Computed values

PBEsol predicts that RbAuTeSe2 in C2/c has a directionally averaged hole effective mass (harmonic mean) of 0.528 m_0, a G_VRH of 8.39 GPa, an aggregate Young's modulus Y (VRH) of 21.98 GPa, a max. Γ phonon freq. (computed cell) of 228.3 cm⁻¹, a Voigt-Reuss-Hill Poisson ratio ν_VRH of 0.309 and a polycrystalline longitudinal sound velocity of 2.204 km s⁻¹. PBEsol+D3 predicts that ordered LiMgSb₀.₅As₀.₅ in P4mm (remark: without LO-TO splitting) has a top zone-centre optical mode of 382 cm⁻¹. PET-OMAD-S (machine-learned potential) gives ordered PbGe₀.₅Si₃.₅ in Imm2 (remark: without LO-TO splitting) a top zone-centre optical mode of 451 cm⁻¹. HSE12s predicts that Ga₅FeHf in P4/mmm (-3.6% [100] uniaxial strain) has a cell volume per atom of 15.5 Å³ per atom. HSE06 predicts that MgLaMn2Al in F222 (remark: doubtful: this method may have relaxed the cell to another structure than the given one) has a highest spin moment of any atom of 4.555 μB. r2SCAN gives Sn₂Cu₂Ca in C2/m a cell length a of 10.92 angstrom, a b lattice parameter of 4.222 angstrom, a lattice parameter c of 4.804 angstrom, a mass per unit volume of 6.361 g cm⁻³, a ⟨dNN⟩ of 2.668 angstrom and a cell angle beta (conventional cell) of 107.5 deg. In the lab, it shows a = 10.943, b = 4.222, c = 4.834 Å (diffraction, on the paper's own axes). PBEsol gives ordered LiBa₀.₅Ca₀.₅As in P3̄m1 (remark: doubtful) an ε(0) of 27.2. LDA gives Al₂PN in P4̄m2 a cell volume per atom of 14.4 Å³ per atom.